Task: estimate the DFT (r2SCAN) result for AuGaI4 (space group #82).
Answer: density 5.37 g/cc and cohesive energy (E_coh) 2.27 eV/atom

Task: estimate the DFT (r2SCAN) result for Y3Cu2AuTe6 (space group #157).
Answer: density 6.45 g/cc, formation energy with respect to competing phases 56 meV per atom and cohesive energy (E_coh) 4.14 eV/atom

Task: estimate the DFT (r2SCAN) result for the (11-20) surface of beta-Ge3N4 (space group P63/m).
Answer: surface energy 1.62 J/m2

Task: estimate the DFT (r2SCAN) result for W2OsIr (space group #25).
Answer: 58.4 nm reflectivity calculated with time-dependent DFT 42.4 %, 30.4 nm reflectivity calculated with time-dependent DFT 0.85 %, TD-DFT optical penetration depth δp at λ = 58.4 nm 4.2 nm and TD-DFT optical penetration depth δp at λ = 30.4 nm 14.0 nm

Task: estimate the DFT (r2SCAN) result for Gd2MgBe2Si2O10 (space group #14) (remark: the magnetic order is undecided).
Answer: largest atom-resolved magnetic moment 6.88 Bohr magnetons, μ0M 0.00 T and energy of the lowest non-ferromagnetic order relative to the ferromagnetic state 0.0 meV per magnetic atom

Q: What does rev-vdW-DF2 give for Ge2Te3 (space group #164)?
A: The calculated bandgap energy is 0.00 eV.

Task: estimate the DFT (r2SCAN) result for ZnCo2O4 (space group P4122).
Answer: B0 211 GPa

Task: estimate the r2SCAN+rVV10 result for Bi8Sb (space group #164).
Answer: E_form 0.05 eV/atom

Q: What does DFT (r2SCAN) give for Gd2Ir3Zn (space group #166)?
A: The E_form is -0.74 eV/atom.

Q: What does r2SCAN's bands fitted to HSE06's (with spin-orbit coupling) give for Pb4S7 (space group #5) (temperature: 300, bands: hse06, carriers: holes, doping: 19)?
A: The HSE06+SOC band gap of the bands used is 1.23 eV.

Q: What does DFT (r2SCAN) give for Cu12Ti5O16 (space group #197)?
A: The V/N is 18.1 Å^3/atom.

Task: estimate the DFT (PBEsol) result for yttrium orthoborate (space group #167).
Answer: E_form -3.15 eV/atom

Task: estimate the Meep, on r2SCAN with the gap of HSE06 result for CaY4ReIr2AlH24 (space group #160).
Answer: polarization extinction ratio (PER) of the wire grid at 193 nm 37.1 dB and optical transmission through the wire-grid polarizer (WGP) at 193 nm 23 %

Q: What does hybrid DFT (HSE06) give for LaNpO4 (space group R-3m)?
A: The HSE06-calculated position of the strongest infrared absorption line is 287 1/cm, the band strength A of the most intense infrared absorption with the HSE06 hybrid functional is 3506 km/mol per formula unit, the volume-normalised total infrared band strength at the HSE06 level is 76.01 km/mol per Å³, the HSE06-calculated ratio of the strongest infrared line's strength to the summed strength of all lines is 56 % and the maximum phonon frequency ω_max at Γ (HSE06, no NAC) is 629 1/cm.

Q: What does Boltzmann equation in PET-MAD, on a structure that the potential relaxed and DFT didn't give for HfW6O14 (space group #143) (temperature: 300, grain: 50)?
A: The fractional contribution of the wave-like channel to κph at T = 300 K from the BTE using a machine-learning potential (MLP) is 3.81 %, the Γ_4ph/Γ_total of heat-carrying modes (300 K, BTE, ML potential) is 2.2 %, the MFP below which phonons contribute 50% of κ_lat at 300 K (ML potential, BTE) is 213.9 nm, the lattice thermal conductivity along the a axis at 300 K from the Boltzmann transport equation with a machine learning interatomic potential is 12.60 W/(m·K), the phononic thermal conductivity κph parallel to the crystallographic b axis at 300 K from the BTE with a machine learning potential (MLP) is 12.60 W/(m·K) and the lattice thermal conductivity along [001] at 300 K obtained by solving the BTE with MLIP force constants is 15.53 W/(m·K).

Q: What does DFT (r2SCAN) give for Ti2Ge (space group #139)?
A: The net magnetic moment μ is 0.00 μB per atom.

Q: What does DFT (r2SCAN) give for the (111) surface of Bi8TiF6 (space group P21/m) (remark: perhaps lowered by a distortion)?
A: The surface energy is 0.12 J/m2.

Task: estimate the DFT (r2SCAN) result for protactinium dicarbide (space group #139).
Answer: V/N 13.3 Å^3/atom

Q: What does a fit to the RPA's screening (on r2SCAN's bands) give for niobium(V) oxynitride (space group #29)?
A: The range-separation parameter μ is 1.51 Å⁻¹.

Task: estimate the DFT (r2SCAN) result for rock-salt LiCl (space group Fm-3m).
Answer: V/N 16.7 Å^3/atom
Measurements on LiCl (Fm-3m) find a volume of 17.00 Å³/atom (diffraction).

Task: estimate the DFT (r2SCAN) result for LiMn9Ge8Te18 (space group #65).
Answer: calculated bandgap energy 0.00 eV

Q: What does hybrid DFT (HSE06) give for K6Mg3As4S12 (space group #220)?
A: The calculated Eg (direct) is 3.21 eV, the density is 2.35 g/cc and the formation energy with respect to competing phases is 131 meV per atom.

Q: What does DFT (r2SCAN) give for the Gd2CuTiO6 (121) surface (space group #11)?
A: The VBM depth below vacuum is 5.83 eV.

Q: What does DFT (r2SCAN) give for Li5B6C6 (space group #162) (spin-orbit: if heavy)?
A: The r2SCAN logarithmically averaged phonon energy ħω_log, with the spin-orbit coupling correction if any is 66.0 meV, the intrinsic London penetration depth from r²SCAN, with any correction for spin-orbit coupling is 72 nm, the clean-limit coherence length (r2SCAN, with any SOC correction) is 12 nm, the relative spread of the superconducting gap over the Fermi surface (r2SCAN, with any SOC correction) is 163 % and the λ × mean-squared phonon energy from r2SCAN (SOC correction included, if any) is 5034 meV².